Computed values

Compound; Symmetry; Case; Theory; Remark; Result; experiment
MgInAlO4; R3m; neutral In-on-Mg antisite, 28-atom cell; PBEsol; -; "average nearest-neighbor outward relaxation at the defect site 0.097 angstrom; largest displacement of a host atom 0.135 angstrom"; -
cubic AlN (1 1 0); F-43m; 15.5 Å film; r²SCAN+D3(BJ); -; ionization potential (IP) 5.84 eV; AlN (P63mc): ionisation energy 9.5 eV (air-exposed epitaxial film, unchanged after sputter and anneal, synchrotron ARUPS)
ordered GaSe0.5S0.5; R3m; freestanding sheet, 1 layer; PBE; -; computed minimum direct energy gap 2.375 eV; -
Sr3ZrTi2O9; P-3m1; neutral vacant Sr site (Va_Sr) (site 2 of 2), 30-atom cell, from the pure elements; MACE-MPA-0 (machine-learned potential); -; E_f 7.94 eV; -
NbSbF; R3m; -; PET-MAD-S 1.6 (machine-learned potential); -; mean atomic volume 19.8 Å³ per atom; -
HfSn3Se8; -; freestanding sheet; PBEsol; -; ionization potential (IP) 5.99 eV; -
BN; P-6m2; C dopant on a N site (C_N) (site 1 of 2), 7.14% C; LDA; -; "computed widest DOS gap near the Fermi level EF 3.180 eV; computed E_LUMO − E_HOMO 0.000 eV"; undoped BN (P-6m2): optical gap 6.04 eV (deep-UV cryogenic micro-photoluminescence of the exciton)
B2 TiFe (1 1 0); -; 4.1 Å film; PBEsol; -; E_surf 2.68 J/m^2; -
ZrSnS4; P2/m; freestanding sheet, 1 layer; PET-OMat-S+D3(BJ) (machine-learned potential); -; formation energy from the elements -0.96 eV atom⁻¹; -
HfZr2N3; I4/mmm; (001) surface, 13.7 Å film; rev-vdW-DF2; -; DOS near EF (about ±0.2 eV) 0.377 states/eV per atom; -
FePdNi; Imm2; (010) surface, 8.8 Å film; LDA; -; "DOS near EF (about ±0.2 eV) 1.088 states/eV per atom; electron spin polarization in an energy window around EF -67.60 %; maximum site-projected spin moment 2.977 μB"; -
LiSi2N3; -; (110) slab, about 9 Å thick (on the ordered crystal's own axes); PBE; -; CBM depth below vacuum 1.92 eV; -
ordered SnS1.5Se0.5; Cm; -; PBE+D3(BJ); -; computed minimum direct energy gap 1.186 eV; -
SnSe2; Fd-3m; (001) surface, 11.1 Å film; PET-OMAD-S (machine-learned potential); -; E_surf 0.31 J/m^2; -
KInTe2 (1 0 1); I4/mcm; 5.7 Å film; HSE06@PBE; -; computed energy gap 2.46 eV; -
TaNbO5; Pm; F dopant on an O site (F_O) (next to 2 Ta), 1 in 20; r2SCAN; -; "unit-cell edge length a 3.830 angstrom; b lattice parameter 3.882 angstrom; unit-cell edge length c 6.801 angstrom; average nearest-neighbor distance at the 2-coordinate dopant site 2.026 angstrom; atomic volume change ΔΩ/Ω0 0.439 %"; -
Cr3CoS4Br4; -; sheet; PBE; -; "average nearest-neighbour interatomic distance 2.377 angstrom; thickness t measured between outermost atomic centres 5.610 angstrom; unit-cell edge length a 7.003 angstrom; b lattice parameter 9.326 angstrom; mean Cr–neighbor distance (6 nearest neighbors) 2.431 angstrom; mean Co–neighbor distance (6 nearest neighbors) 2.346 angstrom"; -
Li2MgSi; P-43m; -; r2SCAN; -; unit-cell edge length a 6.330 angstrom; -
ordered CoGe0.4Si0.6; P4/mmm; -; PBEsol; -; formation energy from the elements -0.36 eV atom⁻¹; -
HfTiBrCl7; P1; -; PET-MAD-S 1.6+D3(BJ) (machine-learned potential); -; formation energy from the elements -1.97 eV atom⁻¹; -
ordered Sc0.75Al0.25N; R-3m; -; r2SCAN; -; mean atomic volume 10.7 Å³ per atom; -
Cs4MnCoS4; I222; -; PBEsol+U; -; net magnetization 0.80 μ_B/atom; -
InGaAl2P3As; Pm; -; PET-OMat-S+D3(BJ) (machine-learned potential); -; formation energy from the elements -0.39 eV atom⁻¹; -
SnBiSbSe4; -; sheet; revPBE; doubtful: the gap is so narrow that the bands may be crossed or inverted; computed energy gap 0.12 eV; -